First-principles data

According to PBEsol, PbSn4S5 in I4 has a polycrystalline shear modulus in the Voigt-Reuss-Hill approximation of 29.78 GPa, an E_Hill of 73.96 GPa, a C11 of 129.3 GPa, a C12 of 29.34 GPa, a C13 of 4.22 GPa and a C33 of 103.0 GPa.

According to MACE-MPA-0 (machine-learned potential), Zr2Ti2Cr3N7 in R3m has a polycrystalline shear modulus in the Voigt-Reuss-Hill approximation of 108.3 GPa, an E_Hill of 278.6 GPa, a C11 of 366.2 GPa, a C12 of 152.3 GPa, a C13 of 141.8 GPa and a C33 of 345.3 GPa.

At the r2SCAN level, half-Heusler LiMgAs shows a polycrystalline shear modulus in the Voigt-Reuss-Hill approximation of 40.57 GPa, an E_Hill of 95.96 GPa, a C11 of 102.7 GPa, a C12 of 24.27 GPa, a C44 of 41.52 GPa and a Voigt-Reuss-Hill Poisson ratio ν_VRH of 0.183.

At the MACE-MPA-0 (machine-learned potential) level, CoPtCu12 in R-3 (remark: not the ground state) shows a polycrystalline shear modulus in the Voigt-Reuss-Hill approximation of 50.63 GPa, an E_Hill of 135.7 GPa, a C11 of 229.3 GPa, a C12 of 106.2 GPa, a C13 of 87.65 GPa and a C33 of 249.4 GPa.

According to MACE-MPA-0 (machine-learned potential), InGaAl10Sb2As10 in Fmm2 has a polycrystalline shear modulus in the Voigt-Reuss-Hill approximation of 30.22 GPa, an E_Hill of 79.46 GPa, a maximum zone-centre vibrational frequency of the computational cell of 342.4 1/cm, a ΔE_mix vs. Pmm2 InAl5SbAs5 and Pmm2 GaAl5SbAs5 of 2.090 meV atom⁻¹, a Voigt-Reuss-Hill Poisson ratio ν_VRH of 0.315 and a theoretical Vickers hardness (H_v, empirical model) of 4.563 GPa.

According to PET-MAD-S 1.6 (machine-learned potential), RuBi2 in Pnnm has a polycrystalline shear modulus in the Voigt-Reuss-Hill approximation of 61.25 GPa, an E_Hill of 153.0 GPa, a Voigt-Reuss-Hill Poisson ratio ν_VRH of 0.249, a polycrystalline longitudinal sound velocity of 3.914 km/s, an isotropic aggregate V_S of 2.263 km/s and a Debye temperature from elastic constants of 259.2 K.

According to MACE-MPA-0 (machine-learned potential), Hf3ZrAu4In2 in Amm2 has a polycrystalline shear modulus in the Voigt-Reuss-Hill approximation of 40.35 GPa, an E_Hill of 109.6 GPa, a maximum zone-centre vibrational frequency of the computational cell of 181.5 1/cm, a ΔE_mix vs. P42/mnm Hf2Au2In and P42/mnm Zr2Au2In of 0.863 meV atom⁻¹, a Voigt-Reuss-Hill Poisson ratio ν_VRH of 0.358 and a polycrystalline longitudinal sound velocity of 3.702 km/s.

At the PET-OMat-S (machine-learned potential) level, Ga4Al2PBi2Sb3 in P1 shows a polycrystalline shear modulus in the Voigt-Reuss-Hill approximation of 26.68 GPa, an E_Hill of 66.73 GPa, a maximum zone-centre vibrational frequency of the computational cell of 319.4 1/cm, a ΔE_mix vs. R3 Ga4Al2PSb5 and R3 Ga4Al2PBi5 of 1.472 meV atom⁻¹, a Voigt-Reuss-Hill Poisson ratio ν_VRH of 0.251 and a polycrystalline longitudinal sound velocity of 3.861 km/s.

According to LDA, NbIrPb in F-43m has a polycrystalline shear modulus in the Voigt-Reuss-Hill approximation of 60.62 GPa, an E_Hill of 163.8 GPa, a C11 of 263.4 GPa, a C12 of 142.7 GPa, a C44 of 60.80 GPa and a Voigt-Reuss-Hill Poisson ratio ν_VRH of 0.351.

According to PET-MAD-S 1.6 (machine-learned potential), Cd3Hg2S5 in Imm2 has a polycrystalline shear modulus in the Voigt-Reuss-Hill approximation of 13.17 GPa, an E_Hill of 36.72 GPa, a maximum zone-centre vibrational frequency of the computational cell of 284.0 1/cm, a Voigt-Reuss-Hill Poisson ratio ν_VRH of 0.394, a polycrystalline longitudinal sound velocity of 3.604 km/s and an isotropic aggregate V_S of 1.506 km/s.

According to PET-MAD-S 1.6 (machine-learned potential), Os4Sb4Te3S in P1 has a polycrystalline shear modulus in the Voigt-Reuss-Hill approximation of 83.06 GPa, an E_Hill of 204.0 GPa, a maximum zone-centre vibrational frequency of the computational cell of 337.1 1/cm, a ΔE_mix vs. P21/c OsSbTe and P21/c OsSbS of 41.67 meV atom⁻¹, a Voigt-Reuss-Hill Poisson ratio ν_VRH of 0.228 and a polycrystalline longitudinal sound velocity of 4.713 km/s.

According to r2SCAN, SrTiO3 in R3m has a polycrystalline shear modulus in the Voigt-Reuss-Hill approximation of 75.37 GPa, an E_Hill of 194.3 GPa, a C11 of 309.8 GPa, a C12 of 100.9 GPa, a C13 of 70.45 GPa and a C33 of 282.7 GPa. Experimentally, SrTiO3 (Pm-3m) has a shear modulus of 115 GPa and a Young's modulus of 285 GPa.

According to r2SCAN, Ba4SrCaO6 in C2/m has a polycrystalline shear modulus in the Voigt-Reuss-Hill approximation of 42.76 GPa, an E_Hill of 109.0 GPa, a Voigt-Reuss-Hill Poisson ratio ν_VRH of 0.275, a polycrystalline longitudinal sound velocity of 4.984 km/s, an isotropic aggregate V_S of 2.778 km/s and a Debye temperature from elastic constants of 343.3 K.

According to r2SCAN, Co5Al in P-62m (remark: doubtful) has a polycrystalline shear modulus in the Voigt-Reuss-Hill approximation of 78.71 GPa, an E_Hill of 208.8 GPa, a C11 of 316.5 GPa, a C12 of 189.8 GPa, a C13 of 105.7 GPa and a C33 of 373.4 GPa.

At the MACE-MPA-0 (machine-learned potential) level, Ti4V3C3N4 in R3m shows a polycrystalline shear modulus in the Voigt-Reuss-Hill approximation of 177.1 GPa, an E_Hill of 439.9 GPa, a C11 of 521.3 GPa, a C12 of 169.0 GPa, a C13 of 183.2 GPa and a C33 of 447.3 GPa.

At the PET-OMAD-S (machine-learned potential) level, Ti5Pd in P2/m shows a polycrystalline shear modulus in the Voigt-Reuss-Hill approximation of 21.58 GPa, an E_Hill of 60.90 GPa, a Voigt-Reuss-Hill Poisson ratio ν_VRH of 0.411, a polycrystalline longitudinal sound velocity of 4.882 km/s, an isotropic aggregate V_S of 1.897 km/s and a Debye temperature from elastic constants of 254.3 K.